Crystal & Symmetry & Case & Theory & Remark & Result & measured \\
\hline
ε-indium monoselenide & - & - & r2SCAN+D4 & - & calculated widest gap near the Fermi level 0.699 eV; calculated gap between filled and empty levels 0.699 eV & band gap = 1.31 eV (4 K, near-band-edge photoluminescence peak) \\
Mg3ZnO4 & Cmmm & - & HSE06@PBE & - & calculated widest gap near the Fermi level 5.003 eV; calculated gap between filled and empty levels 5.003 eV & - \\
lithium nitride hydride & #15 & - & r2SCAN+D3(BJ) & - & calculated widest gap near the Fermi level 2.450 eV; calculated gap between filled and empty levels 2.450 eV & - \\
beta-silicon nitride & - & C dopant on a N site (CN) (site 2 of 2), x_C = 6.25% & r2SCAN & - & calculated widest gap near the Fermi level 3.061 eV; calculated gap between filled and empty levels 1.229 eV & undoped Si3N4 (γ, spinel, Fd-3m): band gap = 5.05 eV \\
lanthanum aluminum oxide & #140 & Ba dopant on a La site (BaLa), x_Ba = 25% & PBE & - & calculated widest gap near the Fermi level 3.883 eV; calculated gap between filled and empty levels 0.000 eV & undoped LaAlO3 (amorphous): band gap = 5.6 eV \\
Al2TeSe & P63mc & - & HSEsol & - & calculated widest gap near the Fermi level 1.535 eV; calculated gap between filled and empty levels 1.535 eV & - \\
ScZnAlO4 & R3m & under -3% of biaxial strain in the (0001) plane (on the ordered crystal's own axes) & r2SCAN+D3(BJ)-ATM & - & calculated widest gap near the Fermi level 3.836 eV; calculated gap between filled and empty levels 3.836 eV & - \\
ordered Ga$_{0.5}$Al$_{0.5}$N & #21 & neutral Ga antisite on the Al site (GaAl), in-plane biaxial strain of -1.5%, (110) orientation (pseudocubic {100}), 32-atom simulation cell & PBE+D3 & - & calculated widest gap near the Fermi level 2.840 eV; calculated gap between filled and empty levels 2.840 eV & - \\
Mg$_{2}$GaAl$_{3}$O$_{8}$ & #166 & - & PBE & - & calculated widest gap near the Fermi level 4.523 eV; calculated gap between filled and empty levels 4.523 eV & - \\
Rb$_{3}$CuO$_{2}$ & #14 & neutral O vacancy (VO) (7-fold site), supercell size: 24 atoms & PBE+D3(BJ) & - & calculated widest gap near the Fermi level 1.053 eV; calculated gap between filled and empty levels 1.053 eV & - \\
α-quartz GeO2 & P3121 & neutral O vacancy, 27-atom cell & PBE & - & calculated widest gap near the Fermi level 3.193 eV; calculated gap between filled and empty levels 3.193 eV & undoped GeO2 (hexagonal, quartz type, P3121): band gap = 6.6 eV \\
thallium tetrafluoroaluminate & #140 & neutral F vacancy (VF) (2-fold site), supercell size: 24 atoms & PBE & - & calculated widest gap near the Fermi level 3.192 eV; calculated gap between filled and empty levels 0.285 eV & - \\
ordered Zr$_{0.5}$Ti$_{0.5}$O$_{2}$ & #11 & - & PBE & - & calculated widest gap near the Fermi level 3.453 eV; calculated gap between filled and empty levels 3.453 eV & Zr0.5Ti0.5O2 (alloy, Pbcn): band gap = 3.65 eV (diffuse reflectance at room temperature) \\
SnSi$_{5}$Ge$_{6}$ & #8 & neutral Sn antisite on the Si site (SnSi) (site 4 of 5), supercell size: 36 atoms & PBE0@PBE & - & calculated widest gap near the Fermi level 1.469 eV; calculated gap between filled and empty levels 1.469 eV & - \\
In$_{2}$Ga$_{5}$P$_{7}$ & #44 & - & AM05 & - & calculated widest gap near the Fermi level 1.161 eV; calculated gap between filled and empty levels 1.161 eV & - \\
GeSi$_{11}$ & #156 & - & HSE06 & - & calculated widest gap near the Fermi level 0.984 eV; calculated gap between filled and empty levels 0.984 eV & - \\
LiGaSSe & P3m1 & neutral Li vacancy, 36-atom cell & PBEsol & - & calculated widest gap near the Fermi level 0.818 eV; calculated gap between filled and empty levels 0.000 eV & - \\
TaNbO5 & P2/m & As substituting for O (site 5 of 6), 10% As & r2SCAN & doubtful & calculated widest gap near the Fermi level 0.577 eV & - \\
Mo3WS4Se4 & R3m & P substituting for Se (next to 3 Mo), 1 in 8 & r2SCAN+D3(BJ) & - & calculated widest gap near the Fermi level 0.494 eV; calculated gap between filled and empty levels 0.000 eV & - \\
ordered Sn$_{0.25}$Si$_{0.75}$C & #215 & - & r2SCAN & - & calculated widest gap near the Fermi level 2.050 eV; calculated gap between filled and empty levels 2.050 eV & - \\
SnSi$_{5}$C$_{6}$ & #8 & neutral C vacancy (VC) (site 1 of 6), supercell size: 36 atoms & HSE06 & - & calculated widest gap near the Fermi level 1.176 eV; calculated gap between filled and empty levels 0.190 eV & - \\
Sc$_{4}$In$_{3}$N$_{7}$ & #12 & neutral In antisite on the Sc site (InSc) (site 1 of 2), supercell size: 28 atoms & B3LYP & - & calculated widest gap near the Fermi level 3.197 eV; calculated gap between filled and empty levels 3.197 eV & - \\
Sn$_{2}$GeSiO$_{8}$ & #65 & Al dopant on a Sn site (AlSn), 1/4 substitution & rSCAN & - & calculated widest gap near the Fermi level 2.680 eV; calculated gap between filled and empty levels 0.000 eV & - \\
Cd$_{3}$ZnSeTe$_{3}$ & #160 & - & mBJ & - & calculated widest gap near the Fermi level 1.524 eV; calculated gap between filled and empty levels 1.524 eV & - \\